Simulation summary

1. Hf3Ti3Al2 in Pmm2: MS-PBEl N(E) within ~0.4 eV of EF 0.911 states/eV per atom
2. GeNb2SiSb2 in P-4m2, neutral Nb antisite on the Sb site, 24 atoms per supercell: r²SCAN+SOC N(E) within ~0.4 eV of EF 0.295 states/eV per atom
3. Sr5Ca2 in C2/m, neutral O interstitial, 28 atoms per supercell: hybrid DFT (HSE06) N(E) within ~0.4 eV of EF 0.960 states/eV per atom
4. cubic BaTiO3 in Pm-3m: HISS V/N 12.4 Å3/atom; vs observed: volume = 12.86 Å³/atom (diffraction)
5. Ag2ZnSiTe4 in I-4, I incorporated on the Te sublattice, 1-in-20 replacement: DD-r²SCANH (remark: doubtful) calculated largest Eg near the Fermi energy 0.958 eV
6. Cd2SSe(100) in Pmmn, 3.9 Å slab: N12-SX (remark: doubtful: this k-mesh is coarse for a metal) VBM depth below vacuum 5.71 eV
7. CsRbY2Se4(11-20) in P-6m2, 8.4 Å slab: DFT-PBEsol VBM depth below vacuum 4.40 eV
8. CdZn2STe2(11-20) in P3m1, 4.2 Å slab: mBEEF (remark: doubtful: it includes the strain energy of another functional's geometry) surface energy γ 0.22 J/m²